Zr2Ni2InSb (space group P-4m2) by HSE06 -> computed energy gap 0.09 eV
Ca₂LiO₁₀Ta₃ (space group I4̄m2, #119) by HSE06 -> computed energy gap 3.71 eV
SnICl (space group P21/c) by G0W0 with spin-orbit coupling -> computed energy gap 3.75 eV
Pb₃Sb₂Te₆ (space group P2/m, #10) by HSE06 -> computed energy gap 0.66 eV
B₂O₆RbV (space group P2₁/c, #14) by HSE06 -> computed energy gap 5.09 eV
IrLi₂Pd (space group R3̄m, #166) by r2SCAN -> computed energy gap 0.00 eV
Hf₃Ir (space group I4̄2m, #121) by r2SCAN -> computed energy gap 0.00 eV
Ba₃Cd₄Mn₂Sb₆ (space group P3̄m1, #164) by HSE06 -> computed energy gap 0.71 eV
Ca7Hg5O6Br12 (space group Pm) by an optimally tuned hybrid with spin-orbit coupling -> computed energy gap 5.19 eV
Cs6PtTe2 (space group P-62m) by r2SCAN+rVV10 -> computed energy gap 1.82 eV
HRbS (space group P4/nmm, #129) by HSE06 -> computed energy gap 4.03 eV
CuGeLaTe₃ (space group Cmcm, #63) by HSE06 with spin-orbit coupling -> computed energy gap 0.86 eV
CsNa2Ag3Sb2 (space group R-3m) by HSE06 -> computed energy gap 0.96 eV
NaZr2N3 (space group P-3m1) by r2SCAN -> computed energy gap 2.21 eV
Ba3HfS5 (space group I4/mcm) by HSE06 -> computed energy gap 2.31 eV
Li₂PtSe₃ (space group C2/m, #12) by r2SCAN+rVV10 -> computed energy gap 0.85 eV
Be₂Hf (space group P6₃/mmc, #194) by r2SCAN+rVV10 -> computed energy gap 0.00 eV
F₂O₃Rb₆Te₂ (space group Cm, #8) by HSE06 -> computed energy gap 3.19 eV
InLiS₂ (space group Pmc2₁, #26) by G0W0 with spin-orbit coupling -> computed energy gap 3.62 eV; vs measured: InLiS2 (Pna21): band gap 3.57 eV (298 K)
post-perovskite Al₂O₃ by HSE06 -> computed energy gap 6.57 eV; vs measured: Al2O3 (α, R-3c): band gap 8.8 eV (direct)
IrLi₃Pd (space group R3̄m, #166) by r2SCAN -> computed energy gap 0.00 eV
Ag2BeCl6 (space group C222) by r2SCAN+rVV10 -> computed energy gap 0.00 eV
Na₂PbSr (space group Pnma, #62) by r2SCAN -> computed energy gap 0.00 eV
As₂Se₄Sn (space group R3̄m, #166) by HSE06 -> computed energy gap 0.58 eV
O₁₀TeTi₂U (space group C2/c, #15) by HSE06 -> computed energy gap 3.80 eV
BiGaLi₂ (space group Fm3̄m, #225) by HSE06 -> computed energy gap 0.00 eV
AuSbTe (space group P3m1) by r2SCAN+D4 -> computed energy gap 0.00 eV
SnO (space group Fm-3) by HSE06 -> computed energy gap 3.34 eV; vs measured: SnO (P4/nmm): band gap 0.7 eV
AgNaS₄Sc₂ (space group C2/m, #12) by r2SCAN -> computed energy gap 1.77 eV
B₂Ga₂GeO₈Sn (space group P2₁/m, #11) by r2SCAN+rVV10 -> computed energy gap 3.40 eV
B₄MgMn (space group Pbam, #55) by r2SCAN -> computed energy gap 0.00 eV
InNa₃S₄Si (space group P2₁, #4) by HSE06 -> computed energy gap 3.02 eV